DFT results

ordered LiTaSe1.5S0.5 (space group P3m1, no. 156), Cl-for-Se substitution (Cl(Se)) (site 3 of 3), 1-in-12 replacement | DFT (LDA) (remark: doubtful: it includes the strain energy of another functional's geometry) | substitution energy 1.01 eV
MgHgZnS3 (space group P3m1), Sb substituting for Hg (site 2 of 2), 1 in 6 | DFT-HSE06 (remark: doubtful) | total magnetic moment per cell 0.500 Bohr magnetons | highest spin magnetic moment among all atomic sites 0.080 Bohr magnetons
In6ReO12 (space group R-3), neutral O vacancy (4-fold site), 38-atom cell | DFT-r2SCAN | mean outward displacement of first-shell atoms from the defect site 0.027 Å | maximum change in position of a host atom 0.409 Å
SbTbZr (space group I4/mmm, no. 139) | vdW-DF2 | DOS within ~0.2 eV of EF 2.306 states/eV per atom | spin polarization near EF -66.47 % | highest spin magnetic moment among all atomic sites 5.746 Bohr magnetons [experiment: ordered moment 5.6 μB (powder, for Tb, 2 K, neutron diffraction)]
ordered In0.875Al0.125As (space group R3m, no. 160), neutral As vacancy (V(As)) (site 7 of 8), 48-atom host supercell | DFT-PBEsol (remark: doubtful: the moment doesn't fit the electron count, so bands are partly filled on this k-mesh) | total magnetic moment per cell 0.631 Bohr magnetons | highest spin magnetic moment among all atomic sites 0.059 Bohr magnetons
HfPtRuSi2 (space group I-4m2, no. 119) | WC | DOS within ~0.2 eV of EF 0.364 states/eV per atom
AgCu2O4 (space group C2/c) | DFT (LDA) | DOS within ~0.4 eV of EF 0.419 states/eV per atom
(11-20) KTl surface (space group P63/mmc, no. 194), 10.7 Å slab | DFT-PBEsol | calculated band gap 0.00 eV